[LDA (VWN)] MoRu [P4/mmm], on the lattice of TaRu: N(E) within ~0.2 eV of E_F = 1.661 states/eV per atom, Fermi velocity averaged over the Fermi surface = 3.858 10⁵ m/s
[DFT-PBE] hexagonal Cu5Co3Ru2 [P-6m2], biaxially strained by +2% in the (10-10) plane, cell otherwise fixed: N(E) within ~0.2 eV of E_F = 0.835 states/eV per atom, spin polarization near the Fermi level = -14.05 %, maximum local spin moment = 1.498 Bohr magnetons, direction-averaged in-plane stress σ_ip (positive for tension) = 7.146 GPa
[DFT-PBE] TaGe2 [P6222], -1.5% biaxial strain in the (10-10) plane: N(E) within ~0.2 eV of E_F = 0.368 states/eV per atom, E_strain = 9.111 meV atom⁻¹, direction-averaged in-plane stress σ_ip (positive for tension) = -5.938 GPa
[DFT-PBE] tetragonal Ba2AsTaO6 [P4/mmm]: N(E) within ~0.2 eV of E_F = 0.050 states/eV per atom
[DFT-PBE] tetragonal VTiO4 [I-4m2], +1% strain along [001], no Poisson relaxation: N(E) within ~0.2 eV of E_F = 0.556 states/eV per atom, spin polarization near the Fermi level = 96.37 %, maximum local spin moment = 0.801 Bohr magnetons, E_strain = 0.580 meV atom⁻¹, applied uniaxial stress (σ > 0 for tension) = 1.675 GPa
[DFT (LDA)] trigonal InZr2S3 [P-3m1], 1 GPa: N(E) within ~0.2 eV of E_F = 0.450 states/eV per atom
[DFT-PBE] orthorhombic TlAuH4 [Cmmm]: N(E) within ~0.2 eV of E_F = 0.084 states/eV per atom
[DFT-PBEsol] Cu2FeGeS4 [I-42m]: N(E) within ~0.2 eV of E_F = 0.316 states/eV per atom, spin polarization near the Fermi level = -53.78 %, maximum local spin moment = 2.881 Bohr magnetons; vs expt.: ordered moment 3.5 μB (for Fe, 4.2 K, powder neutron diffraction)
[DFT (LDA)] rhombohedral ZrSi4C3Ge2 [R3m], 9 GPa (remark: doubtful: the cells may differ in a second way, such as a distortion that only some of them made, so their differences needn't come from the stated change): N(E) within ~0.2 eV of E_F = 0.332 states/eV per atom
[DFT-PBEsol] orthorhombic NbVSe4 [Cmmm], biaxially strained by -1% in the (001) plane: N(E) within ~0.2 eV of E_F = 0.724 states/eV per atom, spin polarization near the Fermi level = 16.97 %, maximum local spin moment = 0.444 Bohr magnetons, E_strain = 2.686 meV atom⁻¹, direction-averaged in-plane stress σ_ip (positive for tension) = -1.962 GPa
[DFT-PBEsol] trigonal In3CuCo [P3m1], biaxially strained by +2% in the (11-20) plane: N(E) within ~0.2 eV of E_F = 0.421 states/eV per atom
[DFT-PBEsol] rhombohedral MnPd2Co2 [R3m] (remark: doubtful): N(E) within ~0.2 eV of E_F = 1.093 states/eV per atom
[DFT-r2SCAN] CoAg2Al [P3m1], +1.5% uniaxial strain along [11-20]: N(E) within ~0.2 eV of E_F = 0.392 states/eV per atom, Fermi velocity averaged over the Fermi surface = 5.835 10⁵ m/s, spin polarization near the Fermi level = -14.16 %, maximum local spin moment = 1.561 Bohr magnetons
[PBE+D3(BJ)] monoclinic BiSb3Te6 [Cm] (remark: doubtful): N(E) within ~0.2 eV of E_F = 0.049 states/eV per atom
[r²SCAN+rVV10] GeGa2Te4 [R-3m], +0.8% biaxial strain in the (0001) plane: N(E) within ~0.2 eV of E_F = 0.350 states/eV per atom
[WC] orthorhombic NiFe4 [Fmmm], biaxially strained by -2% in the (001) plane: N(E) within ~0.2 eV of E_F = 0.986 states/eV per atom, spin polarization near the Fermi level = 3.64 %, maximum local spin moment = 2.366 Bohr magnetons
[DFT-r2SCAN] ScAl2As3 [P-6m2], on the lattice of ScAl2P3: N(E) within ~0.2 eV of E_F = 0.169 states/eV per atom
[DFT-PBEsol] ZrCo3B2 [P6/mmm], +2% uniaxial strain along [11-20], other dimensions held: N(E) within ~0.2 eV of E_F = 0.557 states/eV per atom, E_strain = 5.565 meV atom⁻¹, applied uniaxial stress (σ > 0 for tension) = 8.693 GPa
[WC] orthorhombic NiPdGe2 [Pmc21]: N(E) within ~0.2 eV of E_F = 0.312 states/eV per atom
[PBE+D3(BJ)] NbPtS4 [P2/m]: N(E) within ~0.2 eV of E_F = 0.616 states/eV per atom
[DFT-r2SCAN] simple cubic silicon: N(E) within ~0.2 eV of E_F = 0.396 states/eV per atom, Fermi velocity averaged over the Fermi surface = 13.86 10⁵ m/s
[DFT (LDA)] monoclinic GaCo2LiO4 [C2/m], 16 GPa: N(E) within ~0.2 eV of E_F = 0.861 states/eV per atom
[DFT-PBE] orthorhombic WTaSe4 [Cmmm]: N(E) within ~0.2 eV of E_F = 0.662 states/eV per atom
[DFT (LDA)] orthorhombic Ru3NbZr2Si3 [Amm2]: N(E) within ~0.2 eV of E_F = 0.594 states/eV per atom